First-principles data

La2SnY in P4/mmm, #123
functional: PET-OMAD-S (machine-learned potential)
minimum optical phonon frequency ω_min at the Γ point (imaginary modes negative): 61.98 1/cm

LaOPZn in R-3m, #166, under uniaxial strain of -1.5% in the [11-20] direction
functional: MACE-MPA-0 (machine-learned potential)
ΔE vs. the undeformed cell: 1.630 meV per atom
uniaxial stress (+ tensile, − compressive): -1.875 GPa

CrV in Pm-3m, #221
functional: r2SCAN
electronic DOS in a window of about ±0.2 eV centered on the Fermi energy: 0.965 states/eV per atom
average Fermi velocity: 4.610 10⁵ m/s
GH: 37.06 GPa
E_Hill: 105.7 GPa
elastic constant C11: 390.1 GPa
elastic constant C12: 164.4 GPa

monoclinic indium orthoniobate
functional: r2SCAN+D3(BJ)
V/N: 12.0 Å³ per atom
measured: volume 11.96 Å³/atom (diffraction)

Mn6SSe4Te in Cm, #8
functional: PET-OMat-S (machine-learned potential)
V/N: 26.3 Å³ per atom

SSe5Sn3 in R3, #146, strained +3.6% in shear between [1-100] and [11-20]
functional: rVV10
ΔE vs. the undeformed cell: 3.550 meV per atom
shear component of the stress tensor: 1.194 GPa

RbSc2Cl7 in Cmmm, +3% biaxial strain in the (001) plane
functional: LDA
computed Eg: 2.36 eV

BrCdF2K in P4/mmm, #123
functional: LDA
formation energy from the elements: -2.10 eV/atom

AgAlGaNi in P4mm, #99
functional: PBEsol
electronic DOS in a window of about ±0.2 eV centered on the Fermi energy: 0.263 states/eV per atom
average Fermi velocity: 8.414 10⁵ m/s
GH: 31.45 GPa
E_Hill: 87.06 GPa
elastic constant C11: 170.8 GPa
elastic constant C12: 102.9 GPa

plumbic oxide in Pnma, #62
functional: vdW-DF-cx
electronic DOS in a window of about ±0.4 eV centered on the Fermi energy: 0.546 states/eV per atom

RbMg4P2As in P4/mmm, +2.4% uniaxial strain along [100]
functional: r2SCAN
ΔE vs. the undeformed cell: 3.914 meV per atom
uniaxial stress (+ tensile, − compressive): 2.069 GPa

Al4P3Sb in P3m1, #156, lattice parameters set to Ga4P3Sb values
functional: WC
computed Eg: 0.21 eV

Mg2La2Sb2N in I4/mmm
functional: mBEEF
formation energy from the elements: -1.11 eV/atom

ZnTiIrGa in F-43m
functional: TM
direction-averaged hole mass mh (harmonic mean): 0.526 m_e

Sc2ZnAl3 in R-3m, +1.5% biaxial strain in the (0001) plane, other dimensions held
functional: PBEsol
electronic DOS in a window of about ±0.2 eV centered on the Fermi energy: 0.737 states/eV per atom
ΔE vs. the undeformed cell: 5.529 meV per atom
mean biaxial stress (tension positive): 3.249 GPa

Al2Hf2O7 in C2/m, #12
functional: HSE06
V/N: 12.4 Å³ per atom

CrMoV2 in F-43m, #216, +3% biaxial strain parallel to (001), zero out-of-plane strain
functional: HSE06
remark: without LO-TO splitting
highest-frequency Γ mode without LO–TO splitting: 299 1/cm

BeS3Zn2 in Imm2, #44, under 9 GPa
functional: TM
computed lowest direct band-gap energy E_dir: 3.059 eV

Ga2Al2BP5 in R3m
functional: r2SCAN
effective mass of electrons: 0.22 m_e

β-cristobalite silicon(IV) oxide in I-42d, #122, +4.5% biaxial strain parallel to (100), zero out-of-plane strain
functional: PBEsol
computed lowest direct band-gap energy E_dir: 5.387 eV
measured: unstrained SiO2 (P42/mnm): optical gap 8.75 eV (single crystal, 290 K, optical absorption threshold)

SrCaBi4O8 in Cm
functional: HSE06+D3(BJ)
computed Eg: 3.75 eV

AuHf in P4/nmm, #129
functional: PET-OMAD-S (machine-learned potential)
elastic constant C44: 87.61 GPa
νH: 0.303
vL (polycrystal): 3.729 km s⁻¹
transverse wave speed cT in a polycrystalline solid: 1.982 km s⁻¹
ΘD (elastic): 247.8 K

NiSiSn2Sr in I4mm, #107
functional: HSE06
formation energy from the elements: -0.40 eV/atom

Cd3Hg3Se5Te in P3m1, #156, under biaxial strain of -1% in the (10-10) plane
functional: HISS
computed Eg: 0.30 eV